Hf2TiS6 (C2/m) / r2SCAN with spin–orbit coupling / SOC-induced valence-band spin splitting 0.00 meV / valence-band linear Rashba/Dresselhaus spin-splitting coefficient 0.00 eV Å / magnitude of the conduction-band spin splitting 0.00 meV / conduction-band spin-splitting constant α 0.00 eV Å
MgCu5Zn4 (P4/mmm) / r²SCAN / Cu 3d orbital occupancy per atom 9.8 / centre of gravity of the occupied Cu 3d states with respect to the Fermi energy -3.37 eV / Zn 3d orbital occupancy per atom 10 / centre of gravity of the occupied Zn 3d states with respect to the Fermi energy -7.71 eV
BaAg(SO4)2 (P-1) / r²SCAN / paramagnetic Curie–Weiss temperature -24 K
Cu5Te2Se2 (C2/m) / r²SCAN / mean Cu Bader volume 13.8 Å3 / mean Te Bader volume 31.6 Å3 / mean Se Bader volume 25.2 Å3
Fe2Ta11Se8 (Pnnm) / r²SCAN / Fe-site μ_spin magnitude (incl. SOC) 2.05 μB
MnP-type cobalt monoarsenide / r²SCAN / shear elastic modulus 86.1 GPa / Young's modulus E 219 GPa / ν 0.27 / crystal density 8.42 g/cm^3 / bulk modulus B 160 GPa / A^U 0.25; vs experimental value: density 8.22 g/cm³ (300 K), bulk modulus 123 GPa (MnP-type orthorhombic, high-pressure diffraction)
Cs4Sc6CCl13 (I4_1/amd) / r2SCAN+rVV10 / magnetization 0.020 T / spin polarization at EF -95 %
Ca5P8 (C2/m) / r²SCAN / mean Ca Bader volume 14.0 Å3 / mean P Bader volume 27.8 Å3
TlSnSbO6 (P42nm) / r²SCAN / valence-band separation Ev1 − Ev2 0.00 eV
Ba4Bi3 (I-43d) / r2SCAN+rVV10 / stiffness matrix element C11 55.6 GPa / stiffness matrix element C12 14.5 GPa / stiffness matrix element C44 10.7 GPa
Ba2PtInO6 (R-3m) / r²SCAN / Curie temperature (Tc) 148 K / mean-field transition temperature TMF 203 K / paramagnetic Curie–Weiss temperature 200 K / magnon band width 144 meV
Sr9Sb3N2 (P-3m1) / r2SCAN+rVV10 / bulk elastic modulus 40 GPa